Task: estimate the r²SCAN+rVV10 result for a tetragonal HgCu2SiS4(001) slab [No. 121].
Answer: surface energy 0.53 J/m²

Q: What does r2SCAN give for HfOS [P213]?
A: The shear modulus is 65 GPa and the Young's modulus is 170 GPa.

Task: estimate the r2SCAN result for monoclinic CdCu2GeSeS3 [No. 8].
Answer: density 4.92 g/cm³, energy above competing phases 14 meV/atom and cohesive energy 3.51 eV/atom

Task: estimate the HSE06 result for monoclinic CaGeP2O8 [No. 15].
Answer: computed band gap 6.44 eV

Q: What does r2SCAN give for a hexagonal Ir3Ni2Tb(21-31) slab [No. 191] (non-spin-polarized)?
A: The surface energy is 2.36 J/m².

Task: estimate the Meep, on r²SCAN+U with the gap of HSE06 result for monoclinic MnSe2O6 [No. 14].
Answer: wire-grid extinction ratio at 365 nm 1.6 dB and wire-grid transmittance at 365 nm 93 %

Task: estimate the Boltzmann equation in r²SCAN+U+rVV10, with H's mass set to 19 result for GdH2Br [R-3m] (temperature: 300, mass of: H, mass: 19.0) (remark: without scattering by spins).
Answer: mean lattice thermal conductivity at 300 K by the Boltzmann equation in r2SCAN+U, with one element's mass changed 4.52 W/(m K), lattice thermal conductivity in its best direction at 300 K by the Boltzmann equation in r2SCAN+U, with one element's mass changed 6.10 W/(m K), lattice thermal conductivity in its worst direction at 300 K by the Boltzmann equation in r2SCAN+U, with one element's mass changed 1.36 W/(m K), ratio of the best direction's lattice thermal conductivity to the worst's at 300 K by the Boltzmann equation in r2SCAN+U, with one element's mass changed 4.49, mean lattice thermal conductivity with one isotope of each element at 300 K by the Boltzmann equation in r2SCAN+U, with one element's mass changed 4.55 W/(m K) and lattice thermal conductivity along a at 300 K by the Boltzmann equation in r2SCAN+U, with one element's mass changed 6.10 W/(m K)

Task: estimate the r2SCAN result for a rhombohedral Zn17Tm2(12-32) slab [No. 166].
Answer: surface energy 1.28 J/m²

Task: estimate the r2SCAN result for orthorhombic Zn2NI [No. 62].
Answer: volume 19.8 Å³ per atom

Q: What does r2SCAN give for a rhombohedral Y2CSe(10-14) slab [No. 166]?
A: The ionization energy is 3.78 eV.

Task: estimate the Meep, on r²SCAN+U with the gap of HSE06 result for orthorhombic VMnCuO4 [No. 63].
Answer: wire-grid extinction ratio at 365 nm 10.1 dB and wire-grid transmittance at 365 nm 78 %

Q: What does r2SCAN give for hexagonal Ga3Co2Tm [No. 191]?
A: The shear modulus is 67 GPa and the Young's modulus is 171 GPa.

Q: What does HSE06 give for monoclinic AlCdCuTe3 [No. 9]?
A: The computed band gap is 1.73 eV.

Q: What does r²SCAN+U give for tetragonal TaTiCrO6 [No. 102]?
A: The formation energy is -3.02 eV per atom.

Task: estimate the r²SCAN+DMFT at 600 K with a fixed double counting result for ErFe5Al7 [Imm2].
Answer: resistivity's change with a tenth of the assumed scattering rate 9 %, paramagnet's power factor at 600 K by DMFT 0.2 μW/(cm K²) and paramagnet's electronic thermal conductivity at 600 K by DMFT 10.3 W/(m K)

Q: What does r2SCAN give for rock-salt YbTe?
A: The density is 8.08 g/cm³, the energy above competing phases is -217 meV/atom and the cohesive energy is 3.97 eV/atom.

Task: estimate the r2SCAN result for monoclinic PdNi3Si4 [No. 6].
Answer: volume 12.7 Å³ per atom

Q: What does r2SCAN give for half-Heusler PtMgSb?
A: The resistivity at 300 K of a square wire 8 nm wide in r2SCAN is 25.4 μΩ cm.

Task: estimate the r²SCAN+rVV10 result for orthorhombic CdPb3Se4 [No. 65].
Answer: magnetic moment 0.00 μB per atom

Q: What does r2SCAN give for rhombohedral Sc2AsSe [No. 166]?
A: The root-mean-square Fermi velocity is 6.09 10⁵ m/s, the plasma frequency along a is 4.65 eV, the plasma frequency along b is 4.65 eV and the plasma frequency along c is 4.09 eV.

Task: estimate the r²SCAN, with independent particles result for B2 MgLi [No. 221].
Answer: film's extinction coefficient k at 365 nm 2.85 and film's refractive index n at 365 nm 0.65

Task: estimate the r2SCAN result for Ru3Os [P63/mmc].
Answer: shear modulus 226 GPa and Young's modulus 561 GPa

Task: estimate the r2SCAN result for monoclinic Al3CuY2 [No. 8].
Answer: bulk modulus 82 GPa

Q: What does r2SCAN give for orthorhombic ZrHf2N4 [No. 62]?
A: The formation energy is -1.86 eV per atom.

Q: What does r2SCAN give for a cubic Sc4Te3(310) slab [No. 220]?
A: The surface energy is 0.76 J/m².

Q: What does r²SCAN+rVV10 give for tetragonal BiIn2Ca [No. 129]?
A: The magnetic moment is 0.00 μB per atom.

Task: estimate the r2SCAN result for Pt5Se4 [P21/c].
Answer: volume 18.8 Å³ per atom
In the lab, it shows a volume of 18.35 Å³/atom (diffraction).

Q: What does r²SCAN with the coupling to phonons give for cubic TlEr [No. 221]?
A: The Sommerfeld coefficient γ in r2SCAN is 4.75 mJ/(mol K²).

Task: estimate the r2SCAN result for a tetragonal In5IrMg(113) slab [No. 123].
Answer: surface energy 0.56 J/m²

Q: What does r²SCAN+U with independent particles and r²SCAN+U's gap, where absorption reaches 1 per μm give for monoclinic VHfO4 [No. 13] (remark: by direct transitions alone, 1.02 eV above the indirect gap)?
A: The photon energy at which absorption reaches 1 per μm is 2.21 eV.

Q: What does r²SCAN+rVV10 give for monoclinic Ru2SeS3 [No. 4]?
A: The lattice thermal conductivity along a at 300 K by the Boltzmann equation in r2SCAN is 22.11 W/(m K), the lattice thermal conductivity along b at 300 K by the Boltzmann equation in r2SCAN is 22.89 W/(m K), the lattice thermal conductivity along c at 300 K by the Boltzmann equation in r2SCAN is 22.45 W/(m K), the free path beyond which half of the heat is carried at 300 K by the Boltzmann equation in r2SCAN is 96.1 nm, the mean lattice thermal conductivity with one isotope of each element at 300 K by the Boltzmann equation in r2SCAN is 23.87 W/(m K) and the share of the heat-carrying phonons' scattering that is by four-phonon collisions at 300 K by the Boltzmann equation in r2SCAN is 1.7 %.

Task: estimate the r2SCAN result for rhombohedral Ni7Ca2 [No. 166] (remark: the magnetic order is undecided).
Answer: magnetic moment 0.33 μB per atom